Calculated properties

MoO3 (P4/nmm) by r²SCAN => volume 14 Å³/atom; vs measured: MoO3 (Pnma): volume = 12.68 Å³/atom (293 K, diffraction)
Cd2Hg2Zn2Se3S3 (Pm), 1 + 1 superlattice by Stillinger-Weber (force field) => bulk modulus 66 GPa